Task: estimate the DFT-PBEsol result for monoclinic Mo1 Ta1 W6 (P2/m) (+2% biaxial strain in the (001) plane).
Answer: density of states within about 0.2 eV of the Fermi energy 0.420 states/eV per atom, elastic strain energy 19.06 meV/atom and mean biaxial stress (tension positive) 9.675 GPa

Q: What does DFT-PBEsol give for tetragonal O4 Sb1 V1 (I-4m2) (on the lattice of SbTaO4) (remark: doubtful)?
A: The density of states within about 0.2 eV of the Fermi energy is 0.130 states/eV per atom.

Q: What does DFT (LDA) give for rhombohedral C1 Hf1 Si1 W1 (R3m)?
A: The density of states within about 0.2 eV of the Fermi energy is 0.311 states/eV per atom and the avg. Fermi velocity vF is 3.543 10⁵ m/s.

Task: estimate the DFT-r2SCAN result for monoclinic Mo1 Si4 V1 (C2/m).
Answer: density of states within about 0.2 eV of the Fermi energy 0.333 states/eV per atom

Q: What does DFT-PBEsol give for tetragonal Nb1 S2 (I4_1/amd)?
A: The density of states within about 0.2 eV of the Fermi energy is 0.367 states/eV per atom.

Q: What does DFT-PBE give for tetragonal Pb1 Si1 (I-4m2)?
A: The density of states within about 0.2 eV of the Fermi energy is 0.491 states/eV per atom and the avg. Fermi velocity vF is 11.31 10⁵ m/s.

Q: What does RPBE give for LuZrTaV (Pmm2)?
A: The density of states within about 0.2 eV of the Fermi energy is 1.012 states/eV per atom and the avg. Fermi velocity vF is 3.127 10⁵ m/s.

Q: What does DFT (LDA) give for a two-dimensional crystal of Mo1 Te2 (+1.5% uniaxial strain along a shortest lattice vector) (remark: doubtful)?
A: The density of states within about 0.2 eV of the Fermi energy is 0.212 states/eV per atom.

Q: What does DFT-PBEsol give for murashkoite (FeP) (+3% biaxial strain in the (010) plane, other dimensions held) (remark: doubtful)?
A: The density of states within about 0.2 eV of the Fermi energy is 0.202 states/eV per atom.

Task: estimate the DFT-PBE result for fcc Ni.
Answer: density of states within about 0.2 eV of the Fermi energy 1.694 states/eV per atom, avg. Fermi velocity vF 2.796 10⁵ m/s, electron spin polarization in an energy window around EF -79.90 %, Hill shear modulus 94.54 GPa, polycrystalline Young's modulus (Hill) 244.4 GPa and C11 274.9 GPa
In the lab, Ni (Fm-3m) shows a shear modulus of 75.8 GPa (fcc), a Young's modulus of 207 GPa (bulk) and a C11 of 250.8 GPa (10 MHz pulse-echo).

Q: What does LAK give for trigonal Ag3 In1 (P-3m1) (+1.2% biaxial strain in the (0001) plane)?
A: The density of states within about 0.2 eV of the Fermi energy is 0.291 states/eV per atom, the avg. Fermi velocity vF is 11.72 10⁵ m/s, the elastic strain energy is 1.071 meV/atom and the mean biaxial stress (tension positive) is 0.953 GPa.

Q: What does DFT-PBE give for WC-type VN (remark: doubtful)?
A: The density of states within about 0.2 eV of the Fermi energy is 0.153 states/eV per atom.

Q: What does DFT-PBEsol give for FeB-type YNi (Pnma) (+1.6% biaxial strain in the (001) plane)?
A: The density of states within about 0.2 eV of the Fermi energy is 0.748 states/eV per atom, the elastic strain energy is 3.294 meV/atom and the mean biaxial stress (tension positive) is 1.657 GPa.

Task: estimate the DFT-r2SCAN result for orthorhombic Mo1 Si2 Ti1 (Pmm2) (-1.5% biaxial strain in the (001) plane).
Answer: density of states within about 0.2 eV of the Fermi energy 0.430 states/eV per atom, avg. Fermi velocity vF 5.387 10⁵ m/s, elastic strain energy 6.746 meV/atom and mean biaxial stress (tension positive) -4.563 GPa

Q: What does WC give for orthorhombic Cu1 Se2 (Pnnm) (+1.6% biaxial strain in the (001) plane)?
A: The density of states within about 0.2 eV of the Fermi energy is 0.482 states/eV per atom.

Task: estimate the TPSS result for Ru5Rh (P-6m2).
Answer: density of states within about 0.2 eV of the Fermi energy 0.880 states/eV per atom

Task: estimate the DFT (LDA) result for rhombohedral Ga2 Ge1 In2 Te5 (R3m).
Answer: density of states within about 0.2 eV of the Fermi energy 0.398 states/eV per atom

Task: estimate the DFT (LDA) result for tetragonal Nb1 O6 Sn1 Sr2 (P4/mmm) (at 9 GPa).
Answer: density of states within about 0.2 eV of the Fermi energy 0.314 states/eV per atom

Q: What does DFT-PBEsol give for MnFe (P4/mmm) (-4.5% biaxial strain in the (100) plane) (remark: doubtful)?
A: The density of states within about 0.2 eV of the Fermi energy is 1.454 states/eV per atom, the avg. Fermi velocity vF is 3.414 10⁵ m/s, the elastic strain energy is 95.82 meV/atom and the mean biaxial stress (tension positive) is -35.65 GPa.

Task: estimate the DFT-r2SCAN result for cubic Ir1 Pt1 (Pm-3m).
Answer: density of states within about 0.2 eV of the Fermi energy 1.451 states/eV per atom

Task: estimate the MS2 result for δ-HfN.
Answer: density of states within about 0.2 eV of the Fermi energy 0.295 states/eV per atom and avg. Fermi velocity vF 11.16 10⁵ m/s

Q: What does LDA (VWN) give for cubic Mg2 Ni1 (Fm-3m)?
A: The density of states within about 0.2 eV of the Fermi energy is 0.393 states/eV per atom and the avg. Fermi velocity vF is 7.613 10⁵ m/s.

Q: What does DFT-PBE give for tetragonal Mn1 Ni1 Sn1 Zn1 (P4mm)?
A: The density of states within about 0.2 eV of the Fermi energy is 0.574 states/eV per atom, the avg. Fermi velocity vF is 4.101 10⁵ m/s, the electron spin polarization in an energy window around EF is -29.49 % and the largest local magnetic moment (spin contribution) is 3.297 μ_B.

Q: What does rev-vdW-DF2 give for monoclinic Hf1 Pd1 Se4 (P2/m) (-3% biaxial strain in the (100) plane)?
A: The density of states within about 0.2 eV of the Fermi energy is 0.336 states/eV per atom, the elastic strain energy is 11.62 meV/atom and the mean biaxial stress (tension positive) is -2.521 GPa.